Ag<sub>3</sub>VS<sub>4</sub> (No. 218) / r2SCAN+rVV10 / cell volume per atom 21 Å3/atom
Ti<sub>10</sub>Mo<sub>7</sub>Al<sub>47</sub> (No. 47) / r²SCAN / cell volume per atom 15 Å3/atom
MgBe<sub>2</sub>Te<sub>2</sub>Se (No. 156) / r2SCAN+rVV10 / cell volume per atom 24 Å3/atom
CdAl<sub>2</sub>Se<sub>2</sub>S<sub>2</sub> (No. 166) / HSE06+D3 / cell volume per atom 22 Å3/atom
Hf<sub>3</sub>Nb<sub>3</sub>Mo<sub>3</sub>C<sub>8</sub> (No. 157) / r²SCAN / cell volume per atom 12 Å3/atom
TlNb<sub>2</sub>S<sub>4</sub> (No. 166) / r2SCAN+rVV10 / cell volume per atom 21 Å3/atom
In4As3Se (I-42m) / r2SCAN+rVV10 / cell volume per atom 30 Å3/atom
BaSc2Se4 (Pmmn) / r²SCAN / cell volume per atom 29 Å3/atom
Ni<sub>3</sub>Zn<sub>18</sub>Si<sub>19</sub>P<sub>40</sub> (No. 1) / r²SCAN / cell volume per atom 19 Å3/atom
α-Cu(IO<sub>3</sub>)<sub>2</sub> / r2SCAN+U / cell volume per atom 15 Å3/atom
CrB-type ThRu / r²SCAN / cell volume per atom 22 Å3/atom
Sc2CBr (P63/mmc) / r²SCAN / cell volume per atom 17 Å3/atom
KY<sub>2</sub>Ge<sub>2</sub>Te<sub>2</sub> (No. 166) / r2SCAN+rVV10 / cell volume per atom 29 Å3/atom
Y<sub>7</sub>InN<sub>7</sub> (No. 123) / GGA-PBEsol / cell volume per atom 15 Å3/atom
TlO(OH) (No. 62) / r2SCAN+rVV10 / cell volume per atom 12 Å3/atom
Sr2Ca3PbS6 (C2/m) / r2SCAN+rVV10 / cell volume per atom 25 Å3/atom
Ca<sub>9</sub>(OH)<sub>16</sub>Te·H<sub>2</sub>O (No. 8) / r2SCAN+rVV10 / cell volume per atom 12 Å3/atom
Mn(AsF6)2 (P21) / r2SCAN+U+rVV10 / cell volume per atom 12 Å3/atom
La<sub>3</sub>As<sub>2</sub>Se (No. 71) / r²SCAN / cell volume per atom 29 Å3/atom
SiSe<sub>2</sub> (No. 43) / r2SCAN+rVV10 / cell volume per atom 28 Å3/atom; vs measured: SiSe2 (Ibam): volume = 28.25 Å³/atom (diffraction)
Ca<sub>2</sub>AgSi<sub>3</sub> (No. 69) / r²SCAN / cell volume per atom 21 Å3/atom; vs measured: volume = 21.55 Å³/atom (diffraction)
BaSr3Ti4O12 (Im-3m) / r2SCAN+rVV10 / cell volume per atom 12 Å3/atom
ZnCN<sub>2</sub> (No. 122) / HSE / cell volume per atom 8 Å3/atom
BeSiP<sub>2</sub> (No. 65) / r²SCAN / cell volume per atom 18 Å3/atom
LaTiTaO<sub>6</sub> (No. 162) / r²SCAN / cell volume per atom 14 Å3/atom
Li<sub>2</sub>Sr<sub>2</sub>Mg<sub>2</sub>SiTeSe<sub>2</sub> (No. 164) / r²SCAN / cell volume per atom 26 Å3/atom
Al<sub>7</sub>TiV<sub>7</sub>BO<sub>28</sub> (No. 1) / HSE / cell volume per atom 11 Å3/atom
LaY2Ag3F12 (P-6) / r²SCAN / cell volume per atom 13 Å3/atom
Nb3MoN5 (Cm) / r²SCAN / cell volume per atom 11 Å3/atom
YB<sub>3</sub>O<sub>6</sub> (No. 1) / r²SCAN / cell volume per atom 11 Å3/atom
Zr4Au2C3 (R-3m) / r²SCAN / cell volume per atom 16 Å3/atom
Ca<sub>5</sub>Ir<sub>2</sub>ICl (No. 160) / r²SCAN / cell volume per atom 29 Å3/atom